Calculated properties

trigonal Ti3Pt3Sn2Si [P3m1, No. 156] was studied in r²SCAN, where its formation energy from the elements equals -1.0 eV atom⁻¹.
Within vdW-DF3-opt2, orthorhombic bismuth telluroiodide [Pnma, No. 62] is found to have a formation energy from the elements of -0.3 eV atom⁻¹. In experiments on BiTeI (P3m1), the formation enthalpy is -82.58 kJ/mol, or -0.2853 eV/atom (298 K, EMF data of Aliev and Babanly 2008).
orthorhombic Mn3NiZnGa [Immm, No. 71] was studied in r²SCAN, where its formation energy from the elements equals -0.2 eV atom⁻¹.
Within r²SCAN+U, tetragonal Cs2MgMnF6 [P4/mmm, No. 123] is found to have a formation energy from the elements of -3.2 eV atom⁻¹.
monoclinic Li3CoMnO5 [C2/m, No. 12] was studied in r²SCAN+U, where its formation energy from the elements equals -2.0 eV atom⁻¹.
orthorhombic LaOsAl2 [Cmcm, No. 63] was studied in r²SCAN, where its formation energy from the elements equals -0.5 eV atom⁻¹.
Within r²SCAN+rVV10, BaHgSn [P63mc] is found to have a formation energy from the elements of -0.7 eV atom⁻¹.
Within r²SCAN+rVV10, monoclinic LuTh2Te7 [P21/m, No. 11] is found to have a formation energy from the elements of -1.3 eV atom⁻¹.
Within PBE, tetragonal CaIr2Si2 [I4/mmm, No. 139] is found to have a formation energy from the elements of -0.9 eV atom⁻¹.
Within r²SCAN, antifluorite rubidium selenide is found to have a formation energy from the elements of -1.3 eV atom⁻¹.
Within r²SCAN, monoclinic yttrium hafnate [P21, No. 4] is found to have a formation energy from the elements of -3.8 eV atom⁻¹.
orthorhombic SiCl2F2 [Fdd2, No. 43] was studied in r²SCAN+rVV10, where its formation energy from the elements equals -2.4 eV atom⁻¹.
Within r²SCAN+rVV10, monoclinic Ni2ZrTe3 [P21/m, No. 11] is found to have a formation energy from the elements of -0.6 eV atom⁻¹.
Within r²SCAN, hexagonal WTc2C3 [P-62m, No. 189] is found to have a formation energy from the elements of 0.0 eV atom⁻¹.
monoclinic LiLuWO5 [P21/c, No. 14] was studied in HSE06, where its formation energy from the elements equals -2.7 eV atom⁻¹.
Within PBE, tetragonal LaMnC [P42/mmc, No. 131] is found to have a formation energy from the elements of 0.0 eV atom⁻¹.